6H-perovskite Ba3GdRu2O9: calculated and measured properties

### Volume
| source | value | notes |
|---|---|---|
| r2SCAN | 14.83 Å³/atom | calculated |
| measured | 14.73 Å³/atom | diffraction |